Calculated properties

When orthorhombic RhPt2B [Pmmn, No. 59] is calculated with DFT (r2SCAN), the V/N is 13 A^3/atom.
We ran DFT (r2SCAN) on tetragonal Ca5Pd2Bi [I4/mcm, No. 140] and found that its V/N is 29 A^3/atom.
When rhombohedral Sc3MnRh4 [R-3m, No. 166] is calculated with DFT (r2SCAN), the V/N is 16 A^3/atom.
We ran DFT (r2SCAN) on Ca9Fe2N8 [C2/m] and found that its V/N is 17 A^3/atom.
We ran DFT (r2SCAN) on orthorhombic InGa14Sn [Amm2, No. 38] and found that its V/N is 20 A^3/atom.
In experiments on Sr2Fe2F10·H2O (Cmce), the volume is 12.35 Å³/atom (diffraction). We ran r²SCAN+U on Sr2Fe2F10·H2O [Cmce] and found that its V/N is 12 A^3/atom.
We ran DFT (r2SCAN) on ZrIr4Zn2Ge [P4/mmm] and found that its V/N is 15 A^3/atom.
We ran r²SCAN+U on monoclinic PbCu2(TeO3)2Cl2 [P21, No. 4] and found that its V/N is 17 A^3/atom.
We ran r²SCAN+rVV10 on rhombohedral FrCmPo2 [R-3m, No. 166] and found that its V/N is 44 A^3/atom.
We ran r²SCAN+rVV10 on C16H8Ag2F6N2O4 [C2/c] and found that its V/N is 11 A^3/atom.
When monoclinic Nb2Cr4Si3C3 [C2/c, No. 15] is calculated with DFT (r2SCAN), the V/N is 11 A^3/atom.
We ran r²SCAN+rVV10 on LaAgSn2Se4 [P2/m] and found that its V/N is 27 A^3/atom.